[r2SCAN, harmonic] Na1 Ni2 O4 Zn1 (C2/m, No. 12): r2SCAN frequency of the lowest optical mode at Γ (negative values denote imaginary frequencies) = 133 cm-1, highest Γ-point phonon frequency without LO-TO splitting (r2SCAN) = 577 cm-1, r2SCAN minimum phonon frequency ω_min over cell-doubling modes (< 0 if imaginary) = 103 cm-1, r2SCAN imaginary soft-mode frequency (most negative value, 0 if none) = 0 cm-1, highest frequency in the r²SCAN phonon dispersion = 616 cm-1, r²SCAN mean phonon frequency = 327 cm-1
[r2SCAN, harmonic] Hg1 Sn1 Yb1 (P6₃mc, No. 186), element: Hg: r2SCAN frequency of the lowest optical mode at Γ (negative values denote imaginary frequencies) = 53 cm-1, highest Γ-point phonon frequency without LO-TO splitting (r2SCAN) = 137 cm-1, r2SCAN minimum phonon frequency ω_min over cell-doubling modes (< 0 if imaginary) = 24 cm-1, r2SCAN imaginary soft-mode frequency (most negative value, 0 if none) = 0 cm-1, highest frequency in the r²SCAN phonon dispersion = 145 cm-1, r²SCAN mean phonon frequency = 84 cm-1
[r2SCAN, harmonic] F6 Hf1 Pb1 (Cmme, No. 67): r2SCAN frequency of the lowest optical mode at Γ (negative values denote imaginary frequencies) = -29 cm-1, highest Γ-point phonon frequency without LO-TO splitting (r2SCAN) = 568 cm-1, r2SCAN minimum phonon frequency ω_min over cell-doubling modes (< 0 if imaginary) = 37 cm-1, r2SCAN imaginary soft-mode frequency (most negative value, 0 if none) = -29 cm-1, highest frequency in the r²SCAN phonon dispersion = 575 cm-1
[r2SCAN+rVV10, harmonic] Ge1 Pt1 Se1 (Pca2₁, No. 29), element: Ge: r2SCAN frequency of the lowest optical mode at Γ (negative values denote imaginary frequencies) = 102 cm-1, highest Γ-point phonon frequency without LO-TO splitting (r2SCAN) = 264 cm-1, r2SCAN minimum phonon frequency ω_min over cell-doubling modes (< 0 if imaginary) = 61 cm-1, r2SCAN imaginary soft-mode frequency (most negative value, 0 if none) = 0 cm-1, highest frequency in the r²SCAN phonon dispersion = 280 cm-1, r²SCAN mean phonon frequency = 180 cm-1
[harmonic phonons (r2SCAN, with PBEsol's Born charges)] LiCuF4 (Cmmm): r2SCAN frequency of the lowest optical mode at Γ (negative values denote imaginary frequencies) = 68 cm-1, highest Γ-point phonon frequency without LO-TO splitting (r2SCAN) = 534 cm-1, r2SCAN minimum phonon frequency ω_min over cell-doubling modes (< 0 if imaginary) = 66 cm-1, r2SCAN imaginary soft-mode frequency (most negative value, 0 if none) = 0 cm-1, highest frequency in the r²SCAN phonon dispersion = 599 cm-1, r²SCAN mean phonon frequency = 313 cm-1
[r2SCAN+D4, harmonic] AlMoO4 (C2/m): r2SCAN frequency of the lowest optical mode at Γ (negative values denote imaginary frequencies) = 136 cm-1, highest Γ-point phonon frequency without LO-TO splitting (r2SCAN) = 879 cm-1, r2SCAN minimum phonon frequency ω_min over cell-doubling modes (< 0 if imaginary) = 76 cm-1, r2SCAN imaginary soft-mode frequency (most negative value, 0 if none) = 0 cm-1, highest frequency in the r²SCAN phonon dispersion = 908 cm-1, r²SCAN mean phonon frequency = 450 cm-1
[r2SCAN, harmonic] cubic barium zirconium oxide, element: Ba: r2SCAN frequency of the lowest optical mode at Γ (negative values denote imaginary frequencies) = 104 cm-1, highest Γ-point phonon frequency without LO-TO splitting (r2SCAN) = 495 cm-1, r2SCAN minimum phonon frequency ω_min over cell-doubling modes (< 0 if imaginary) = -22 cm-1, r2SCAN imaginary soft-mode frequency (most negative value, 0 if none) = -22 cm-1, highest frequency in the r²SCAN phonon dispersion = 800 cm-1; vs experimental value: highest zone-centre phonon = 516 cm⁻¹ (cubic perovskite, single crystal, infrared reflectivity with Kramers-Kronig analysis)
[r2SCAN, harmonic] Li3 Sn1 (Fm-3m, No. 225): r2SCAN frequency of the lowest optical mode at Γ (negative values denote imaginary frequencies) = 208 cm-1, highest Γ-point phonon frequency without LO-TO splitting (r2SCAN) = 360 cm-1, r2SCAN minimum phonon frequency ω_min over cell-doubling modes (< 0 if imaginary) = 67 cm-1, r2SCAN imaginary soft-mode frequency (most negative value, 0 if none) = 0 cm-1, highest frequency in the r²SCAN phonon dispersion = 381 cm-1, r²SCAN mean phonon frequency = 239 cm-1